Simulation summary

formula	symmetry	system	measured	functional	cell volume per atom [Å³ per atom]
CdPtNiPb	F$\bar{4}$3m	-	-	LAK	19
ordered Ba$_{0.5}$Sr$_{0.5}$ZnSi$_{0.5}$Sn$_{0.5}$	P3m1	-	-	WC	26
SrNi$_{2}$F$_{6}$	P$\bar{3}$1m	-	-	r2SCAN0	14
ZnSiN$_{2}$	R$\bar{3}$m	at 6 GPa	-	DFT-PBEsol	8
InGaS2Se	Cmc21	-	-	HSE06+D3(BJ)	22
BaSrCu$_{3}$O$_{5}$	Amm2	-	-	DFT-PBEsol	14
Ru$_{2}$Cu	I4/mmm	-	-	hybrid DFT (HSE06)	13
Mg2Pd3Zn	P4/mmm	-	-	optB88-vdW	15
Nb$_{6}$Cr	C2/m	-	-	r2SCAN+rVV10	17
CaSe$_{3}$	Cmcm	-	-	HSE12s	27
In$_{6}$WO$_{12}$	R$\bar{3}$	-3.6% uniaxial strain along [0001]	unstrained In6WO12 (R-3): volume = 12.19 Å³/atom (diffraction)	SevenNet-0 (machine-learned potential)	13
MoCrN	P4/nmm	-	-	MACE-MPA-0 (machine-learned potential)	11